| formula | space group | case | measured | method | calculated smallest direct gap [eV] |
|---|---|---|---|---|---|
| Hf1 O4 Sn1 | #115 | - | - | GW (G0W0 from LDA) | 3.536 |
| cubic perovskite sodium tantalate | - | - | NaTaO3 (perovskite, Pnma): band gap = 4.0 eV (approximate) | PW91 | 3.110 |
| Ga2PSb | P-4m2 | - | - | LAK | 0.528 |
| MgZnPI | P3m1 | +1.6% biaxial strain in the (0001) plane | - | HSE06 hybrid DFT | 1.665 |
| ordered Sn0.5Si0.5O2 | #20 | +2% isotropic strain within the (001) plane | - | B3LYP | 5.078 |
| ordered AlAs0.75Sb0.25 | #25 | -2.4% isotropic strain within the (100) plane | - | DFT (PBEsol) | 0.722 |
| zinc tungstate (ZnWO4) | #13 | - | - | GW (G0W0 from PBE) | 4.345 |
| O4 Sn1 Zr1 | #119 | - | - | GLLB-SC | 6.177 |
| Cd1 S1 Se1 Zn1 | #8 | +3% isotropic strain within the (010) plane | Cd0.5Zn0.5S0.5Se0.5 (wurtzite, P63mc): band gap = 2.43 eV (film, 300 K, optical transmission) | HSE06@PBE | 1.536 |
| Cu1 Ga1 S1 Se1 | #9 | +2.4% isotropic strain within the (100) plane | unstrained Cu1 Ga1 S1 Se1 (I-42d): optical gap = 1.92 eV (temperature not clearly stated, probably 77 K, absorption) | B3LYP | 1.570 |
| yttrium orthoaluminate (YAlO3) | #161 | using the ScAlO3 cell parameters | - | DFT (PBEsol) | 5.248 |
| Ge1 N4 Si2 | #6 | -1.5% uniaxial strain parallel to [100] | - | HSE06@PBE | 5.406 |
| half-Heusler ScPtSb | F-43m | - | - | GW (G0W0 from PBEsol) | 1.099 |
| ordered MoSe0.5S1.5 | - | 2D slab, under an in-plane biaxial strain of +0.8% | - | HSE06@PBE | 1.998 |
| Na2 Nb1 O6 Ta1 | #148 | - | - | WC | 2.172 |
| ordered Sc0.6Ga0.4N | #12 | -1.5% isotropic strain within the (100) plane | - | DFT (PBEsol) | 1.267 |
| O6 Sc1 Sn2 Ta1 | #123 | - | - | DFT (PBE) | 1.635 |
| O6 Pb2 Sn1 Ti1 | #38 | sheared by +6.75% between the [001] and [010] axes | - | PBE0 | 3.941 |
| Al1 Cd1 Ga1 Te4 | #82 | - | - | r2SCAN meta-GGA | 2.054 |
| Cd1 Se3 Zn2 | #186 | using the CdZn2S3 cell parameters | - | PBE0@PBE | 2.989 |
| yttria (Y2O3) | #160 | - | Y2O3 (bixbyite, Ia-3): band gap = 5.5 eV | r2SCAN+SOC | 3.616 |
| 3C-aluminum nitride | - | - | AlN (F-43m): smallest direct gap = 5.93 eV (film, spectroscopic ellipsometry) | PBE+SOC | 4.128 |
| Al2 B3 Ga1 N6 | #156 | - | - | HSE03 | 4.915 |
| rock-salt rubidium chloride | - | - | band gap = 8.2 eV (NaCl type) | HSE06@PBE | 6.333 |
| 2H-WSe2 | P63/mmc | -2.4% biaxial strain in the (0001) plane | WSe2 (P63/mmc): smallest direct gap = 1.69 eV (as the energy of the A exciton, extrapolated to 0 K, by reflectance contrast spectroscopy, on a flake 20 nm thick) | r2SCAN+D3(BJ)-ATM | 1.943 |
| ferroelectric lithium niobate | #161 | -3% uniaxial strain parallel to [1-100] | unstrained LiNbO3 (R3c): smallest direct gap = 4.0 eV (single crystal, 298 K, direct transition) | r2SCAN meta-GGA | 3.982 |
| α-sodium disulfide | #189 | - | - | HSE06 hybrid DFT | 2.899 |
| anatase-type tin dioxide | #141 | - | SnO2 (P42/mnm): band gap = 3.7 eV (n-type) | PBE0@PBE | 4.034 |
| Sn2Ge2SSe3 | Pm | at 2 GPa | - | rev-vdW-DF2 | 0.755 |
| baddeleyite (zirconium dioxide) | - | - | smallest direct gap = 5.3 eV (monoclinic, electron energy loss spectroscopy) | r2SCAN meta-GGA | 4.185 |
| tausonite (STO) | - | ε = -1.5% along [001], all other strain components zero | unstrained SrTiO3 (cubic perovskite, Pm-3m): smallest direct gap = 3.77 eV (single crystal, 300 K, spectroscopic ellipsometry) | GW (G0W0 from PBE) | 3.681 |
| O6 Pb1 Sr2 Zr1 | #87 | - | - | SCAN | 2.702 |